DFT results

| Formula | Space group | System | experimental value | Method | Remark | Result |
|---|---|---|---|---|---|---|
| LaRhGa | P4/nmm | point defect Vac_La⁰, 24-atom supercell, elemental reference states | - | DFT-r2SCAN | - | formation enthalpy 2.9 eV |
| ordered TiTa₀.₅Nb₀.₅N₂ | I4/mmm | point defect S_N (next to 1 Nb, 1 Ta and 4 Ti), sublattice concentration 1/20 | - | r2SCAN+SOC | doubtful: it includes the strain energy of another functional's geometry | substitutional energy 2.3 eV |
| LaB2C2 | P4/mbm | - | volume 11.55 Å³/atom (diffraction) | DFT-PBEsol | - | V/N 11 A^3/atom |
| Ta₅Cu | C2/m | - | - | SevenNet-l3i5 (machine-learned potential) | doubtful: it relaxed to a cell whose proportions differ from the given one's by over 8% | V/N 17 A^3/atom |
| Sc₂CuSe(110) surface | Cmcm | film 10.8 angstroms in thickness | - | DFT-r2SCAN | - | electronic density of states near the Fermi level (within about 0.2 eV) 0.699 states/eV per atom |
| Sc₆NiGa₅(010) surface | Cmmm | film 20.8 angstroms in thickness | - | DFT-HSE06 | doubtful: it includes the strain energy of another functional's geometry | surface energy 1.2 J/m² |
| Fr₂RbScF₆ | Fm3̄m | point defect Ti_Sc, sublattice concentration 1/4 | - | DFT-r2SCAN | doubtful: the run may have ended in a false, metastable or unconverged electronic or spin state | substitutional energy 2.7 eV |
| Co3Si | Cmcm | (001) surface, 7.3 Å film | bulk Co3Si (phase not stated): band gap 0 eV (metallic, no gap) | HISS | - | computed band gap 0.0 eV |
| La₂SnI₂ | R3̄m | point defect Y_La, sublattice concentration 1/14 | - | rVV10 | - | substitutional energy 0.3 eV |
| Y₅Sc₃ | P4mm | point defect Vac_Sc⁰ (next to 4 Sc and 8 Y), simulation box of 32 atoms | - | DFT-r2SCAN | - | electronic density of states near the Fermi level (within about 0.4 eV) 1.733 states/eV per atom |
| CaLa2HfO6 | P21/c | (010) surface, 9.0 Å film | - | DFT-PBEsol | - | electron affinity (EA) 2.1 eV |
| BSe | - | Al substituting for B in a sheet, 1 in 32 | - | r2SCAN+D3(BJ)-ATM | - | valence band maximum below the vacuum level 5.8 eV |
| Sr₃NbAl₂O₉ | P3̄m1 | - | - | MACE-MPA-0 (machine-learned potential) | - | elastic modulus C44 82.20 GPa; Hill-averaged Poisson ratio 0.269 |
| InGa₂As₃ | Pmm2 | point defect C_As (site 3 of 4), C doping level: 16.7% | - | DFT-PBEsol | - | computed E_gap (HOMO-LUMO) 0.000 eV |
| CrClBr₂ | C2/m | atomically thin sheet, 1L | - | HLE17 | - | electron affinity (EA) 7.0 eV |
| Ru₂PO₅ | I4₁/amd | - | - | DFT-r2SCAN | - | formation energy per atom -1.5 eV per atom |
| LiZnCl₃ | C2/m | - | - | DFT (LDA) | - | computed largest energy gap near the Fermi level 4.075 eV; computed E_gap (HOMO-LUMO) 4.075 eV |
| ordered K₀.₅Na₀.₅MgP | P4mm | point defect K_Na⁰, 24-atom supercell, elemental reference states | - | SevenNet-0 (machine-learned potential) | - | formation enthalpy -0.2 eV |
| ordered PtSe₁.₅Te₀.₅ | - | point defect Te_Se⁰ (site 3 of 3) in a sheet, simulation box of 24 atoms | - | HSEsol | - | computed largest energy gap near the Fermi level 0.768 eV; computed E_gap (HOMO-LUMO) 0.768 eV |
| Hf2FeIr | Fm-3m | Mn substituting for Fe, 1 in 8 | - | PBEsol+DMFT | - | largest local d moment surviving at long times in the paramagnet 1.324 μB; largest instantaneous d-shell magnetic moment 1.991 μB |
| Cr₂SbTe₆ | P3̄1m | - | - | DFT-PBEsol | not the ground state | electronic density of states near the Fermi level (within about 0.2 eV) 0.525 states/eV per atom; spin polarization ratio near the Fermi energy -10.57 %; GH 16.21 GPa; Young's modulus E in the Hill approximation 43.50 GPa; elastic modulus C11 78.10 GPa; elastic modulus C12 35.24 GPa |
| TaV₅CrGa | Pmm2 | - | - | DFT-HSE06 | - | electronic density of states near the Fermi level (within about 0.4 eV) 0.735 states/eV per atom; formation energy referenced to the Pm3̄ phases of V₆CrGa and Ta₆CrGa 59.45 meV per atom |
| TiAu₄(100) surface | I4/m | film 9.7 angstroms in thickness | - | MS-B86bl | - | electronic density of states near the Fermi level (within about 0.2 eV) 0.607 states/eV per atom |
| LiCN₄H₂O | P1̄ | atomically thin sheet, 1L | - | r2SCAN+D4 | doubtful | hole effective mass (harmonic mean over directions) 7.136 m_e |
| Nb2WRuO8 | Cmmm | (010) surface, 6.9 Å film | - | PBEsol+DMFT | - | largest local d moment surviving at long times in the paramagnet 0.727 μB; largest instantaneous d-shell magnetic moment 1.400 μB; effective mass enhancement 2.022 |
| Ni2CuAl2 | R3m | neutral Al vacancy (next to 6 Al, 3 Cu and 3 Ni), 35-atom cell | - | r2SCAN+rVV10 | - | electronic density of states near the Fermi level (within about 0.4 eV) 0.563 states/eV per atom |
| Pd3NiCu2 | P4/mmm | (110) surface, 4.1 Å film | - | PBEsol+DMFT | - | computed band gap 0.0 eV |
| Al₂BPAs₂(112̄0) surface | P3m1 | film 5.6 angstroms in thickness | - | PET-OMat-S (machine-learned potential) | - | surface energy 0.3 J/m² |
| ordered Zr₀.₅Ti₀.₅As | R3m | - | - | PET-OMat-S (machine-learned potential) | - | minimum optical phonon frequency ω_min at the Γ point (imaginary modes negative) 166.9 1/cm |
| Mg₃Zn₁₈S₉P₂Te₁₀ | Cm | closely spaced dopants | - | DFT-r2SCAN | - | lattice constant a 18.12 Å; lattice parameter b 11.93 Å; lattice parameter c 10.11 Å; shortest P–P distance 3.873 Å |
| Ti₃GaCN | P3̄m1 | point defect Ge_Ga, sublattice concentration 1/8 | - | DFT-HSE06 | - | substitutional energy -0.1 eV |
| Sn4SSe7 | Cm | - | - | rVV10 | - | V/N 27 A^3/atom |